DFT results

* GaAlSSe<sub>2</sub> [P1, triclinic]: PBEsol V/N 27 Å³ per atom
* AlGa<sub>2</sub>PTe<sub>3</sub> [Cm, monoclinic]: MACE-MPA-0 (machine-learned potential) V/N 29 Å³ per atom
* AuLa<sub>2</sub>LiO<sub>2</sub>Te<sub>2</sub> [P-4m2, tetragonal]: PBEsol V/N 21 Å³ per atom
* MoTiBa<sub>2</sub>O<sub>6</sub> [Fm-3m, cubic]: r2SCAN V/N 13 Å³ per atom
* ordered Hf<sub>2.5</sub>Zr<sub>0.5</sub>ZnO [Amm2, orthorhombic]: r2SCAN V/N 16 Å³ per atom
* SiGe<sub>4</sub>C<sub>3</sub> [I-42m, tetragonal], +3% biaxial strain in the (100) plane: PET-MAD-S 1.6 (machine-learned potential) V/N 15 Å³ per atom
* Ir<sub>2</sub>FeCr [Pmmm, orthorhombic], +1% biaxial strain in the (001) plane: r2SCAN (remark: doubtful) V/N 14 Å³ per atom
* ordered CuGa<sub>0.5</sub>Al<sub>0.5</sub>S<sub>2</sub> [I-4, tetragonal], -3% uniaxial strain along [110]: HSE06 V/N 19 Å³ per atom
* Ga<sub>2</sub>Mn<sub>5</sub>Ge [I-4m2, tetragonal]: PBEsol (remark: not the ground state) V/N 12 Å³ per atom
* Au<sub>3</sub>Li<sub>4</sub>Sb [I4/mmm, tetragonal]: r2SCAN V/N 16 Å³ per atom
* zinc-blende AlAs: AM05 V/N 23 Å³ per atom; vs expt.: volume 22.67 Å³/atom (diffraction)
* Al<sub>5</sub>IrCoTa [P1, triclinic]: PBEsol V/N 14 Å³ per atom